Simulation summary

hybrid DFT (HSE06) gives intermetallic Pt3FePdNi3 (P4mm) a computed Eg of 0.00 eV.

revM11 gives MgCdHg4S6 (magnesium cadmium mercury sulfide) (Cm) a computed Eg of 5.91 eV.

In the lab, SrHgGeSe4 (Ama2) at ambient pressure shows a band gap of 2.42 eV (powder). DFT (r2SCAN) gives SrHgGeSe4 (Ama2) (pressure: 3 GPa) a computed Eg of 1.35 eV.

hybrid DFT (HSE06) gives Ba2Y2Sn2O (barium yttrium tin oxide) (I4/mmm) (constrained to the Ba2Y2Ge2O lattice) a computed Eg of 0.00 eV.

WC gives LaNiGe (lanthanum nickel germanide) (P6_3/mmc) a computed Eg of 0.00 eV.

SCAN gives In4NAsP2 (P3m1) a computed Eg of 0.00 eV.

hybrid DFT (HSE06) predicts that ordered Sr0.2Ba0.8O (C2/m) has a computed Eg of 3.50 eV.

B3LYP gives GeSi5 (P3m1) (uniaxially strained by -1.2% along [11-20]) a computed Eg of 1.47 eV.

optB88-vdW predicts that WC-type RuB (uniaxially strained by -1.6% along [11-20]) has a computed Eg of 0.00 eV.

hybrid DFT (HSE06) predicts that ScSi2 (scandium silicide) (Cmcm) (constrained to the ScGe2 lattice) has a computed Eg of 0.00 eV.

M05-2X predicts that La2PbI2 (lanthanum lead iodide) (R-3m) (biaxial ε∥ = -0.5%, (001) plane) has a computed Eg of 2.71 eV.

LC-ωPBE gives Ga6As3P2Sb (Cm) (uniaxial [001] strain of +3%, laterally clamped) a computed Eg of 4.92 eV.

SCAN+rVV10 predicts that Pd2AuSn (P4/mmm) has a computed Eg of 0.00 eV.

WC predicts that Y2O (yttrium oxide) (P-3m1) has a computed Eg of 0.00 eV.

evGW0@r2SCAN gives InAl5As5Sb (Cm) (constrained to the InAl5P5Sb lattice) a computed Eg of 1.59 eV.

DFT-PBEsol predicts that ZnBr3 (C2) has a computed Eg of 2.29 eV.

When unstrained ZnGeN2 (orthorhombic, Pna21) is measured, the band gap is 3.3 eV. hybrid DFT (HSE06) predicts that β-NaFeO2-type ZnGeN2 (uniaxially strained by +1% along [001]) has a computed Eg of 3.17 eV.

TM predicts that TiNbPb2As2 (titanium niobium lead arsenide) (P4mm) has a computed Eg of 0.00 eV.

PBEsol+D3 gives MgZn6S6Se (R3m) (biaxial ε∥ = -1%, (0001) plane) a computed Eg of 1.77 eV.

AM05 gives intermetallic Ru4NiPt3Al8 (I4/mmm) a computed Eg of 0.00 eV.

HSEsol predicts that intermetallic CrCu5 (Cm) has a computed Eg of 0.00 eV.

sX-LDA predicts that ScAgSe2 (scandium silver selenide) (P2_12_12_1) has a computed Eg of 1.67 eV.

As measured, Pb2Ti4O9F2 (C2/m) has a band gap of 3.0 eV (powder, UV-visible diffuse reflectance). optB88-vdW gives Pb2Ti4O9F2 (C2/m) a computed Eg of 2.32 eV.

HSEsol gives intermetallic Cu5Au5Sn2 (P2) (pressure: 7.5 GPa) a computed Eg of 0.00 eV.

sX-LDA predicts that intermetallic AuAg2Sn3 (P6_3/mmc) has a computed Eg of 0.00 eV.

DFT (r2SCAN) predicts that HgMoO4 (P2/c) has a computed Eg of 1.98 eV.

r2SCANh gives ordered Hg0.8Zn0.2Se0.2Te0.8 (R3m) a computed Eg of 0.00 eV.

PBE0 gives Ag2SiSeTe2 (Cmc2_1) ((100) plane strained biaxially by +1.6%, remaining dimensions unchanged) a computed Eg of 1.59 eV.

Experimentally, SrHfO3 (cubic perovskite, Pm-3m) at ambient pressure has a band gap of 6.1 eV. GLLB-SC gives tetragonal SrHfO3 (pressure: 3 GPa) a computed Eg of 7.24 eV.

hybrid DFT (HSE06) predicts that Ba3ZnAs2O (P4/mmm) has a computed Eg of 1.10 eV.

DFT (r2SCAN) predicts that intermetallic ScRhNiSn (I-4m2) (constrained to the ScRhPtSn lattice) has a computed Eg of 0.00 eV.

evGW@r2SCAN gives Ga3B2As4Sb (Cm) (constrained to the In3B2As4Sb lattice) a computed Eg of 0.84 eV.